First-principles data

| compound | space group | method | enthalpy of formation [eV per atom] | measured |
|---|---|---|---|---|
| TeSe2O6 | P21/c | r2SCAN+rVV10 | -0.8 | - |
| Co3O8Zn2 | P6_3mc | r2SCAN+U | -1.2 | - |
| CuMnO4V | Cmcm | r2SCAN+U | -1.9 | - |
| O48Ru15Y16Zr | P-1 | r²SCAN | -2.5 | - |
| Sr4Ta2O9 | P-3c1 | HSE | -3.1 | - |
| Co13Ni2 | P-1 | r²SCAN | 0.0 | - |
| STi | P-6m2 | r2SCAN+rVV10 | -1.7 | STi (P63/mmc): formation enthalpy -65 kcal/mol (298 K) |
| Al3SiY2 | Pmm2 | r²SCAN | -0.6 | - |
| GdTaO4 | I41/a | r²SCAN | -3.5 | - |
| Ba24O40Si7Ti | I-4m2 | r2SCAN0 | -3.2 | - |
| BiHgP | P3m1 | r2SCAN+rVV10 | 0.1 | - |
| ErPd3S4 | Pm-3n | r²SCAN | -1.0 | - |
| ilmenite-type CoO3Ti | - | r²SCAN | -2.5 | formation enthalpy -1207.5 kJ/mol (trigonal, 298 K) |
| BaMgSi | Pnma | r2SCAN+rVV10 | -0.4 | - |
| Ga16Ir7Sc6 | Fm-3m | r²SCAN | -0.7 | - |
| CoTaTe3 | P2_1/m | r2SCAN+rVV10 | -0.3 | - |
| Ba2S3 | I4_1md | vdW-DF-cx | -1.8 | - |
| NTa3 | R-3m | r²SCAN | -0.7 | - |
| Ba12Sr4ZrTi15O48 | R3m | r2SCANh | -3.4 | - |
| Na2GeTeO6 | R3 | HSE | -1.6 | - |
| Co6Sn2B | Fm-3m | r²SCAN | 0.1 | - |
| Ga4Sb2SnTe | I-42m | r2SCAN+rVV10 | -0.2 | - |
| Sc16In15SbS48 | P1 | HSE06+D3 | -1.4 | - |
| Ge6Rh4Y | I-42m | r²SCAN | -0.6 | - |
| CGa2Mn6 | Fm-3m | r²SCAN | -0.2 | - |
| Ga16La15O48Sc | R32 | HSE | -2.8 | - |
| Cu2Sb | P4/nmm | r²SCAN | 0.0 | formation enthalpy -12 kJ/mol (thermochemical compilation) |
| Ca3Zr2O7 | Cmc21 | r²SCAN | -3.5 | - |
| O12Pb4TiZr3 | P1 | HSE | -2.5 | - |
| F12H12HfNbO4 | P-1 | r2SCAN+rVV10 | -2.1 | - |
| BSTa2 | P6_3/mmc | r2SCAN+rVV10 | -1.0 | - |
| Sc5O2 | C2/c | r2SCAN+rVV10 | -1.8 | - |